Calculated properties

crystal & space group & system & experiment & functional & remark & electron affinity χ [eV] \\
\hline
Sc3BC3(110) slab & P4/mmm & 4.7-Å-thick slab & - & r2SCAN+rVV10 & - & 3.49 \\
Pb2CdI6 & P-31m & sheet, 2 monolayers & - & PBEsol+D3(BJ) & - & 3.86 \\
copper niobate(100) slab & P-1 & 14.6-Å-thick slab & - & r2SCAN & not the ground state & 5.14 \\
MgZnS2(010) slab & Pmc21 & 20.3-Å-thick slab & - & PBEsol & - & 3.55 \\
NaAsS2 & C2/c & (100) surface, 13.2 Å film & - & HSE03 & - & 3.29 \\
W2S3Te & - & Bi substituting for W (next to 5 S and 1 Te) in a sheet, 1 in 12 & - & HISS & doubtful & 5.23 \\
orthorhombic tin selenide & Pnma & sheet, 1 monolayer & SnSe (orthorhombic (GeS-type, Pnma)): electron affinity = 4.03 eV ((100) face, photoemission plus optical absorption) & LDA & - & 3.73 \\
Ag2SnTe3(110) slab & Cmc21 & 6.7-Å-thick slab & - & r2SCAN & - & 4.38 \\
CaAg2SiSe4(100) slab & I222 & 14.1-Å-thick slab & - & r2SCAN+D3(BJ) & - & 4.29 \\
Ta2InSe2S2 & Imm2 & (100) surface, 6.8 Å film & - & TM & - & 4.33 \\
CsLiTeCl6(11-20) slab & P312 & 9.9-Å-thick slab & - & HSE03 & - & 4.69 \\
AgPb2ClBr4 & C2/m & (100) surface, 5.9 Å film & - & PBEsol & - & 3.79 \\
HfZrSSe3 & - & neutral missing Zr atom (v_Zr) in a sheet, 48-atom supercell & - & r2SCAN & doubtful & 4.94 \\
Ba5Bi2O2 & C2/m & (010) surface, 11.1 Å film & - & r2SCAN & - & 2.03 \\
RhSeI & P21/m & sheet, 1 layer & - & r2SCAN+D3(BJ) & - & 4.17 \\
lithium oxide(110) slab & P42/mnm & 9.1-Å-thick slab & - & r2SCAN+D4 & - & 0.83 \\
KCuTe & - & (11-20) film, around 11 Å in thickness, indices relative to the ordered structure's axes & - & LDA & - & 2.62 \\
RbAg2Cl3(100) slab & Immm & 8.5-Å-thick slab & - & LDA & - & 4.03 \\
PbSO3 & P21/m & (010) surface, 10.6 Å film & - & HSE06@PBE & - & 2.73 \\
CuBiO3 & - & (001) film, ca. 13 Å thick, in the ordered crystal's own setting, outermost Bi sites occupied by Sb & - & r2SCAN & - & 5.68 \\
KLiRhF6(11-20) slab & P312 & 7.8-Å-thick slab & - & r2SCAN+D3(BJ) & - & 7.12 \\
CmCl3(0001) slab & P63/m & 10.3-Å-thick slab & - & HSE06 & - & 2.57 \\
Ga3TeSeS & - & sheet & - & LDA & doubtful & 4.19 \\
K2NiO2 & I4/mmm & (110) surface, 5.5 Å film & - & LDA+U & - & 2.26 \\